Computed values

| Crystal | Symmetry | Case | Theory | Remark | Result | measured |
|---|---|---|---|---|---|---|
| SiO2 (silica) | Ibam | ε_biax = -3.6% in the (010) plane | r2SCAN+D4 | - | min. optical phonon freq. at Γ (imag. as negative) -86.00 1/cm; mean electronic dielectric constant ε_∞ 2.446; zero-frequency electronic refractive index (directional average) 1.564 | unstrained SiO2 (amorphous): electronic permittivity 2.25; unstrained SiO2 (quartz): refractive index 1.544 (at 589 nm, uniaxial crystal) |
| CuInCl4 | I-4 | - | DFT (LDA) | - | ΔH_f -1.01 eV atom⁻¹ | - |
| ordered TaGe0.25Si1.75 | Pmm2 | - | BEEF-vdW | - | ΔH_f -0.34 eV atom⁻¹ | - |
| CsAgZnSe2 | I-4m2 | - | HSE03+SOC | - | average volume per atom 27.8 Å³/atom | - |
| SbN2F5 | Immm | - | DSH+SOC | - | calculated electronic band gap 11.02 eV | - |
| TiPt6Pd | P4/mmm | pressure: 5 GPa | r2SCAN+SOC | - | electronic density of states near the Fermi level (within about 0.2 eV) 0.875 states/eV per atom | - |
| KLiS | P-6m2 | - | RPA@r2SCAN | - | ΔH_f -1.43 eV atom⁻¹ | - |
| LuInV2O8 | I-4 | - | r2SCAN+D3(BJ)-ATM | doubtful | hole eff. mass (directional harmonic avg.) 2.456 m_e | - |
| AgAl | P42/mmc | - | DFT (LDA) | - | average volume per atom 15.7 Å³/atom | AgAl (R-3m): volume 17.18 Å³/atom (diffraction) |
| Pd3Al | P63/mmc | - | SCAN | - | electronic density of states near the Fermi level (within about 0.2 eV) 0.802 states/eV per atom | - |
| SrAgAsO4 | Cmcm | - | WC | - | average volume per atom 15.1 Å³/atom | - |
| InGaAl3Sb5 | Imm2 | - | PET-OMat-S (machine-learned potential) | - | min. optical phonon freq. at Γ (imag. as negative) 39.37 1/cm | - |
| LuScIn2N4 | P2/m | - | vdW-DF-C09 | - | average volume per atom 12.5 Å³/atom | - |
| CuPt3Al8 | Pm-3m | - | DFT-r2SCAN | - | electronic density of states near the Fermi level (within about 0.4 eV) 0.362 states/eV per atom | - |
| Ti6O | P-31m | +2.4% uniaxial strain parallel to [0001] | DFT-r2SCAN | - | average volume per atom 15.4 Å³/atom | unstrained Ti6O (P-31m): volume 15.43 Å³/atom (diffraction) |
| Zr2CuGe | P4/mmm | in the Ti2CuGe lattice | DFT-r2SCAN | - | min. optical phonon freq. at Γ (imag. as negative) 112.0 1/cm | - |
| ZrIrP | F-43m | - | PET-OMAD-S (machine-learned potential) | - | average volume per atom 17.8 Å³/atom | - |
| Er3InN | Pm-3m | - | DFT-HSE06 | without LO-TO splitting | maximum zone-center phonon frequency (no LO-TO splitting) 406 1/cm | - |
| Cs2NaAlBr6 | Fm-3m | - | r2SCAN+D3(BJ) | - | Γ-point frequency of the computational cell's topmost phonon branch 281.6 1/cm | - |
| CdSnZn2Te4 | I-4 | -1.5% uniaxial strain parallel to [001] | DFT-HSE06 | - | mean transverse normal strain 0.581 % | - |
| Li2BaTiO4 | I-42m | -0.75% uniaxial strain parallel to [001] | HSE06+BSE | - | exciton binding energy (lowest direct state) 1.636 eV; spectral position of the lowest-energy bright exciton 4.924 eV; BSE refractive index at 589 nm 2.023 | - |
| Sr2BiSbO6 | R-3 | - | DFT-r2SCAN | - | low-frequency dielectric constant 29.7 | - |
| HgCrF6 | R-3 | - | vdW-DF-cx | - | electronic density of states near the Fermi level (within about 0.2 eV) 0.806 states/eV per atom; spin polarization around the Fermi energy 100 %; maximum spin magnetic moment on a single atom 1.814 μ_B | - |
| K2ThPbSeS3 | Pm | - | DFT-PBEsol | - | ΔH_f -1.40 eV atom⁻¹ | - |
| Pt3Ge2 | Cmcm | - | HISS | - | calculated electronic band gap 0.00 eV | - |
| Cr2Se3 (chromium(III) selenide) | R-3c | - | DFT-PBEsol | doubtful: two programs disagree under PBEsol | spin polarization around the Fermi energy 77.89 % | - |
| RuCu5 | Cmmm | - | MACE-MPA-0 (machine-learned potential) | without LO-TO splitting | maximum zone-center phonon frequency (no LO-TO splitting) 229 1/cm | - |
| Mg3BN3 (magnesium boron nitride) | P4/mmm | -2.4% uniaxial strain parallel to [110] | M06 | - | calculated lowest direct band-gap energy E_dir 2.599 eV | - |
| tetragonal BaTiO3 | P4mm | -2.4% biaxial strain in the (110) plane | SOGGA | - | min. optical phonon freq. at Γ (imag. as negative) -114.3 1/cm; mean electronic dielectric constant ε_∞ 6.723; zero-frequency electronic refractive index (directional average) 2.593 | unstrained BaTiO3 (P4mm): refractive index 2.4 (average); unstrained BaTiO3 (tetragonal perovskite, P4mm): electronic permittivity 5.3 (single crystal, ellipsometry) |
| TiMo3CN3 | P3m1 | - | r2SCAN+SOC | - | average volume per atom 10.0 Å³/atom | - |
| Co2AgSi2 | P4/mbm | - | DFT-r2SCAN | - | ΔH_f -0.20 eV atom⁻¹ | - |
| ordered Ga0.2Al0.8P | R3m | - | DFT-r2SCAN | - | min. optical phonon freq. at Γ (imag. as negative) 68.26 1/cm; mean κ_lat (T = 300 K) 52.72 W/(m·K); κ_L perpendicular to c at 300 K 63.66 W/(m·K); directionally averaged lattice thermal conductivity at 300 K without isotope scattering 53.43 W/(m·K) | - |